Compound & Symmetry & Case & Method & Remark & Result & measured \\
\hline
hexagonal In$_{3}$Ir$_{2}$Sc$_{3}$ & P$\bar{6}$2m & neutral In vacancy (V$_{In}$), 24-atom host supercell & MS-PBEl & - & D(E) averaged from about 0.4 eV below to about 0.4 eV above E$_{F}$ 0.612 states/eV per atom & - \\
SrMgPtGa2 & Imm2 & (100) surface, 8.7 Å film & r2SCAN meta-GGA & - & work function 3.6 eV & - \\
Sc2HfIn3 & P4/mmm & (101) surface, 6.1 Å film & PET-OMAD-S (machine-learned potential) & - & surface energy γ 1.4 J/m² & - \\
rhombohedral GeIn$_{4}$Se$_{8}$Sn & R3m & neutral In vacancy (V$_{In}$) (6-fold site), 28-atom host supercell & HISS & - & D(E) averaged from about 0.4 eV below to about 0.4 eV above E$_{F}$ 0.155 states/eV per atom & - \\
tetragonal Ir$_{2}$NpSi$_{2}$ & P4/nmm & (100)-oriented surface, 8.2 Å slab & r2SCAN meta-GGA & not the ground state; doubtful: it includes the strain energy of another functional's geometry & surface energy γ 1.8 J/m² & - \\
CrRh3 & - & (100) film, about 8 Å thick, with Pt for the outermost Cr & DFT-LDA & - & work function 5.4 eV & - \\
orthorhombic Cl$_{9}$Cs$_{5}$Nb$_{2}$S$_{4}$ & Immm & substitutional I impurity at the Cl site (I$_{Cl}$) (site 2 of 3), site fraction 1/18 & HSE06 hybrid DFT & - & computed largest energy gap near the Fermi level 2.859 eV; computed ε(lowest unoccupied) − ε(highest occupied) 2.859 eV & - \\
rhombohedral Al$_{3}$Hf$_{2}$Ni & R$\bar{3}$m & neutral Hf vacancy (V$_{Hf}$), 24-atom host supercell & r2SCAN meta-GGA & - & mean outward displacement of first-shell atoms from the defect site -0.007 angstrom; maximum atomic displacement in the host lattice 0.172 angstrom & - \\
Cs2KAu3C6 & C2/m & - & DFT (PBEsol) & doubtful: it relaxed to a cell whose proportions differ from the given one's by over 8% & formation energy 0.3 eV per atom & - \\
monoclinic BaCF & C2/m & (010)-oriented surface, 8.7 Å slab & r2SCAN meta-GGA & - & ionization energy 4.2 eV & - \\
BiSbSeTe2 & R-3m & sheet, 3 layers & HISS+SOC & - & computed band gap 0.2 eV & - \\
trigonal AlO$_{3}$Si & P$\bar{3}$1m & (10$\bar{1}$0)-oriented surface, 16.4 Å slab & HISS & - & computed smallest valence-to-conduction band gap at the same k-point 5.933 eV & - \\
tetragonal Al$_{4}$Ti$_{2}$Y & I4/mmm & - & HSE06 hybrid DFT & - & D(E) averaged from about 0.2 eV below to about 0.2 eV above E$_{F}$ 0.639 states/eV per atom & - \\
cubic IrPdSi & F$\bar{4}$3m & neutral Ir-on-Si antisite defect (Ir$_{Si}$), 48-atom host supercell & r2SCAN meta-GGA & - & D(E) averaged from about 0.4 eV below to about 0.4 eV above E$_{F}$ 0.408 states/eV per atom & - \\
hexagonal B$_{8}$La & P6/mmm & - & r2SCAN meta-GGA & - & ρ$_{calc}$ 2.700 g/cm^3; mean nearest-neighbor separation 1.819 angstrom; a 5.845 angstrom; c-axis lattice parameter 4.686 angstrom; average distance from B to its 3 nearest neighbors 1.687 angstrom & - \\
B1 OSr & - & - & B3PW91 & - & computed largest energy gap near the Fermi level 5.083 eV; computed ε(lowest unoccupied) − ε(highest occupied) 5.083 eV & band gap = 5.7 eV \\
monoclinic CGeSiSn & Pm & neutral C vacancy (V$_{C}$) (next to 1 Si), 32-atom simulation cell, with respect to the elemental phases & HSE06 hybrid DFT & doubtful: it includes the strain energy of another functional's geometry & formation energy -0.1 eV & - \\
triclinic Cu$_{4}$Ge$_{4}$Ta$_{5}$ & P$\bar{1}$ & - & DFT (PBEsol) & - & D(E) averaged from about 0.4 eV below to about 0.4 eV above E$_{F}$ 0.299 states/eV per atom & - \\
trigonal F$_{6}$Mg$_{2}$Pb & P$\bar{3}$1m & - & DFT (PBEsol) & - & elastic stiffness constant C$_{33}$ 86.43 GPa; elastic stiffness constant C$_{44}$ 39.84 GPa; Poisson's ratio (Voigt–Reuss–Hill average) 0.319; longitudinal sound speed in the polycrystalline material 4.809 km/s; speed of sound (shear waves, polycrystal) 2.482 km/s; Debye temperature from elastic constants 344.2 K & - \\
WPt6Zn & P4/mmm & - & vdW-DF3-opt2 & - & D(E) averaged from about 0.4 eV below to about 0.4 eV above E$_{F}$ 0.579 states/eV per atom & - \\
rhombohedral CaO$_{4}$U & - & neutral U vacancy (V$_{U}$), 24-atom host supercell & HSE06 hybrid DFT & doubtful & computed largest energy gap near the Fermi level 0.922 eV & - \\
cubic CoH$_{6}$LiNa$_{2}$ & Fm$\bar{3}$m & (110)-oriented surface, 7.4 Å slab & DFT (PBEsol) & - & ionization energy 4.3 eV & - \\
monoclinic O$_{7}$V$_{2}$Y$_{2}$ & C2/m & (110)-oriented surface, 5.3 Å slab & HISS & - & magnetic moment per atom 0.2 μB per atom & - \\
BaIn$_{3}$Mg & - & (100)-cut slab, about 7 Å thick, with aluminum in place of the outermost indium & optPBE-vdW & - & D(E) averaged from about 0.2 eV below to about 0.2 eV above E$_{F}$ 0.733 states/eV per atom & - \\
hexagonal OPb & P6$_{3}$mc & free-standing 2D crystal, 1 layer thick & HISS & - & computed band gap 3.7 eV & bulk OPb (phase not stated): band gap = 2.8 eV \\
monoclinic Mg$_{5}$O$_{6}$V & C2/m & (010)-oriented surface, 9.0 Å slab & r2SCAN meta-GGA & - & mean nearest-neighbor separation 2.038 angstrom; height difference between the highest and lowest nuclei in the film 7.363 angstrom; minimum nearest-neighbour distance 1.961 angstrom & - \\
monoclinic Br$_{2}$FKSn & P2$_{1}$/m & - & HSE06+D3 & - & computed band gap 3.7 eV & - \\
tetragonal FeMgPd$_{6}$ & P4/mmm & - & PBEsol+DMFT & - & largest local d moment surviving at long times in the paramagnet 2.938 μB; maximum short-time (τ = 0) d-shell moment 3.056 μB & - \\
monoclinic As$_{4}$S$_{3}$Sc$_{8}$ & C2/m & neutral Sc vacancy (V$_{Sc}$) (next to 2 As and 3 S), 30-atom host supercell & r2SCAN meta-GGA & - & D(E) averaged from about 0.4 eV below to about 0.4 eV above E$_{F}$ 0.372 states/eV per atom & - \\
Fe4CoAl & - & (110) film, about 8 Å thick, with In for the outermost Al & DFT (PBEsol) & - & D(E) averaged from about 0.2 eV below to about 0.2 eV above E$_{F}$ 0.827 states/eV per atom; spin polarization near E$_{F}$ -38.13 %; highest spin moment of any atom 2.690 μB & - \\
monoclinic Pt$_{3}$Se$_{8}$Sn & C2/m & neutral Pt interstitial (Pt$_{i}$), 24-atom host supercell & HSE06 hybrid DFT & - & computed largest energy gap near the Fermi level 0.508 eV; computed ε(lowest unoccupied) − ε(highest occupied) 0.508 eV & - \\
tetragonal CaCl$_{2}$I$_{2}$Rb$_{2}$ & I4/mmm & - & optB88-vdW & doubtful: it includes the strain energy of another functional's geometry & formation energy -2.3 eV per atom & - \\